First-principles data

| Crystal | Space group | System | Functional | Volume [Å³/atom] | experiment |
|---|---|---|---|---|---|
| Ca3HfZr2N6 | C2/m | - | HSE06 | 13 | - |
| NiLi | Pm-3m, No. 221 | - | BEEF-vdW | 11 | - |
| La3Zn2Ga | P4/mmm, No. 123 | ε_biax = +1.5% in the (100) plane | r²SCAN+SOC | 27 | - |
| GaTaO4 | F-43m, No. 216 | - | PBEsol+U | 25 | - |
| Sc2S3 | C2/m | - | r2SCAN | 21 | - |
| SrFe2S4 | I4/m, No. 87 | - | SevenNet-l3i5 (machine-learned potential) | 19 | - |
| MgCdSSe | R3m | -1.5% biaxial strain in the (0001) plane | PBEsol | 25 | - |
| AgC2N3 | Pnma, No. 62 | -1% [001] uniaxial strain | PBEsol | 15 | unstrained AgC2N3 (Pnma): volume 14.53 Å³/atom (diffraction) |